DFT-PBE gives VSn2S6 (space group P-3m1) (+2% biaxial strain in the (0001) plane) a net magnetic moment of 0.11 μB per atom.

PBE+U gives NiCr$_3$Ag$_4$O$_8$ (space group P2/m) a net magnetic moment of 0.62 μB per atom.

PBEsol+U predicts that Al$_2$Au$_2$EuK (space group Cm) has a net magnetic moment of 1.19 μB per atom.

DFT (LDA) predicts that Mn2P2S3Se3 (space group Cm) (-1.5% biaxial strain in the (001) plane) has a net magnetic moment of 0.00 μB per atom.

DFT-PBE predicts that RuIrCo (space group Imm2) (-0.8% uniaxial strain along [001]) has a net magnetic moment of 0.27 μB per atom.

Measurements on MnPtGa (P63/mmc) find a saturation moment per atom of 0.8767 μB (Ni2In type, powder, 4 K, VSM magnetometry). DFT-PBE gives MnPtGa (space group P63/mmc) a net magnetic moment of 1.13 μB per atom.

PBE+U gives MnRbCsO$_2$ (space group P2$_1$2$_1$2$_1$) a net magnetic moment of 0.00 μB per atom.

DFT-r2SCAN predicts that Cr$_2$ZnO$_4$ (space group I4$_1$/amd) has a net magnetic moment of 0.00 μB per atom.

rev-vdW-DF2 gives VMoSe$_4$ (space group P$\bar{6}$m2) a net magnetic moment of 0.14 μB per atom.

DFT-r2SCAN gives AlMn$_4$SrO$_7$ (space group Cmc2$_1$) a net magnetic moment of 0.08 μB per atom.

DFT-HSE06 predicts that SnHfMn$_2$O$_6$ (space group R3) has a net magnetic moment of 0.00 μB per atom.

DFT-PBE predicts that CoCa$_2$Ge$_3$ (space group P6/mmm) has a net magnetic moment of 0.22 μB per atom.

DFT-PBE predicts that Sn$_5$GaMn$_6$Zr (space group P$\bar{6}$m2) has a net magnetic moment of 0.99 μB per atom.

DFT (LDA) gives VInNAs (space group P3m1) a net magnetic moment of 0.00 μB per atom.

LAK predicts that SnCo$_2$Au (space group P$\bar{6}$m2) (ferromagnetically ordered) has a net magnetic moment of 0.73 μB per atom.

In experiments on Fe3Pt (Cu3Au (L1_2) type, ordered, Pm-3m) at ambient pressure, the saturation moment per atom is 2.2 μB (extrapolated to 0 K, magnetization). PW91 gives L12 Fe3Pt (space group Pm-3m) (at 3 GPa) a net magnetic moment of 2.09 μB per atom.

HSE03 predicts that BiFeSrBaO$_6$ (space group F$\bar{4}$3m) (uniaxial strain ∥ [110]: +1%) (remark: not the ground state) has a net magnetic moment of 0.31 μB per atom.

DFT-r2SCAN predicts that PtMnO$_3$ (space group R$\bar{3}$) has a net magnetic moment of 0.00 μB per atom.

DFT-r2SCAN gives Bi$_2$NiCoCa (space group I$\bar{4}$m2) a net magnetic moment of 0.34 μB per atom.

DFT-PBEsol predicts that CsCrP2Se7 (space group C2) has a net magnetic moment of 0.27 μB per atom.

In experiments on Co (Fm-3m), the saturation moment per atom is 1.7 μB (close-packed cubic). DFT-PBEsol predicts that fcc Co has a net magnetic moment of 1.63 μB per atom.

DFT-r2SCAN predicts that Cu2CdSnO4 (space group P-3m1) has a net magnetic moment of 0.08 μB per atom.

WC predicts that LaMn2Ni3 (space group P6/mmm) has a net magnetic moment of 1.22 μB per atom.

HSE03 gives spinel In$_2$FeS$_4$ (↑↓↑↓ spin stacking of (001) planes) a net magnetic moment of 0.00 μB per atom.

DFT-PBE gives VMnAs$_2$ (space group P$\bar{3}$m1) a net magnetic moment of 0.87 μB per atom.

HSEsol predicts that FePS$_3$ (space group C2/m) (remark: not the ground state) has a net magnetic moment of 0.00 μB per atom.

DFT-r2SCAN predicts that AgMn2TlO4 (space group P63/mmc) has a net magnetic moment of 0.96 μB per atom.

DFT-PBEsol gives RhPtCoRu (space group P4mm) (remark: doubtful) a net magnetic moment of 0.38 μB per atom.

r²SCAN+rVV10 gives FeTa$_2$Zr (space group P4/mmm) a net magnetic moment of 0.22 μB per atom.

DFT-PBE gives MnMg$_5$Se$_2$Te$_4$ (space group Cm) a net magnetic moment of 0.42 μB per atom.

rVV10 predicts that FeSb2 (space group I4/mcm) (remark: not the ground state) has a net magnetic moment of 0.76 μB per atom.

In the lab, CoMnGe (Pnma) shows a net moment of 1.29 μB/atom. DFT-PBE gives orthorhombic CoMnGe a net magnetic moment of 1.25 μB per atom.